{"formula": "VRuLa2O6", "sg": "#123", "xc": "rSCAN", "remark": "doubtful", "net spin moment [μB per atom]": 0.1}
{"formula": "Cr2Ni2CaO8", "sg": "#1", "xc": "PBE+U", "net spin moment [μB per atom]": 0.5}
{"formula": "Ti2CoAgF11", "sg": "#12", "xc": "PBE+U", "net spin moment [μB per atom]": 0.2}
{"formula": "Hf4Mn4Ge7", "sg": "#139", "xc": "GGA-PBE", "net spin moment [μB per atom]": 0.4}
{"formula": "IrLi2O3", "sg": "#12", "case": "ε_[001] = +3%, uniaxial", "xc": "r²SCAN", "net spin moment [μB per atom]": 0.2}
{"formula": "L12 FePt3", "sg": "#221", "xc": "WC", "net spin moment [μB per atom]": 1.1, "measured": "Fe0.25Pt0.75 (alloy, Fm-3m): saturation moment per atom 0.94 μB (4.2 K, magnetization)"}
{"formula": "Fe2KS6", "sg": "#227", "xc": "RPBE", "remark": "not the ground state", "net spin moment [μB per atom]": 0.5}
{"formula": "VLaCsO4", "sg": "#129", "xc": "PBE+U", "net spin moment [μB per atom]": 0.0}
{"formula": "Pt3Co3Fe2", "sg": "#115", "case": "(001) in-plane biaxial strain of +1.6%", "xc": "GGA-PBE", "net spin moment [μB per atom]": 1.5}
{"formula": "MoV4NbC6", "sg": "#187", "xc": "GGA-PBEsol", "net spin moment [μB per atom]": 0.0}
{"formula": "MnCdSSe", "sg": "#8", "xc": "GGA-PBE", "net spin moment [μB per atom]": 1.2}
{"formula": "Ni3Pt2Co3", "sg": "#99", "xc": "rev-vdW-DF2", "net spin moment [μB per atom]": 1.0}
{"formula": "Li2Ni3SbO8", "sg": "R-3m", "xc": "PBE+U", "net spin moment [μB per atom]": 0.2}
{"formula": "VZnCoO4", "sg": "#91", "xc": "r²SCAN", "net spin moment [μB per atom]": 0.0}
{"formula": "ZnMnO2", "sg": "#141", "xc": "GGA-PBE", "net spin moment [μB per atom]": 1.2}
{"formula": "Mn", "sg": "#229", "xc": "rSCAN", "net spin moment [μB per atom]": 1.2}
{"formula": "HfMoZrTiO8", "sg": "P2", "xc": "GGA-PBEsol", "net spin moment [μB per atom]": 0.2}
{"formula": "In2Mn2N3Cl3", "sg": "P-6m2", "xc": "r²SCAN", "net spin moment [μB per atom]": 0.7}
{"formula": "FeMnGe2", "sg": "#191", "case": "(0001) in-plane biaxial strain of -0.5%", "xc": "GGA-PBE", "net spin moment [μB per atom]": 0.7}
{"formula": "Fe4NiMgO8", "sg": "#160", "xc": "HSE", "remark": "not the ground state", "net spin moment [μB per atom]": 1.6, "measured": "Fe4NiMgO8 (alloy, Fd-3m): saturation moment per atom 0.2132 μB (nanostructure, 5 K, SQUID saturation magnetization)"}
{"formula": "NiLa2O4", "sg": "#69", "xc": "GGA-PBE", "net spin moment [μB per atom]": 0.0}
{"formula": "Fe2S2Se", "case": "free-standing 2D crystal", "xc": "WC", "remark": "not the ground state; doubtful", "net spin moment [μB per atom]": 0.3}
{"formula": "BiRuFe2O6", "sg": "R3", "xc": "r²SCAN", "remark": "not the ground state; doubtful", "net spin moment [μB per atom]": 0.8}
{"formula": "NiFe2", "sg": "#225", "xc": "DFT-LDA", "net spin moment [μB per atom]": 2.1}
{"formula": "BaSrRuTiO6", "sg": "P42/mmc", "xc": "HSE", "remark": "doubtful", "net spin moment [μB per atom]": 0.2}
{"formula": "Co5Ru", "sg": "#12", "case": "(100) in-plane biaxial strain of -2%", "xc": "GGA-PBEsol", "net spin moment [μB per atom]": 1.2}
{"formula": "Co3Rh", "sg": "#187", "case": "ε_[0001] = +2.4%, uniaxial", "xc": "GGA-PBEsol", "net spin moment [μB per atom]": 0.0}
{"formula": "Os2Sc2O7", "sg": "#227", "xc": "GGA-PBEsol", "net spin moment [μB per atom]": 0.1}
{"formula": "L11 CuNi", "xc": "WC", "remark": "doubtful", "net spin moment [μB per atom]": 0.1}
{"formula": "Ni2ZnO4", "sg": "#227", "case": "ferromagnetic (001) sheets with alternating magnetization", "xc": "revPBE", "net spin moment [μB per atom]": 0.0}
{"formula": "MnInBr3", "sg": "#160", "xc": "GGA-PBEsol", "remark": "not the ground state", "net spin moment [μB per atom]": 1.0}
{"formula": "SnVS4", "sg": "#65", "case": "lattice fixed to that of NbSnS4", "xc": "PW91", "net spin moment [μB per atom]": 0.2}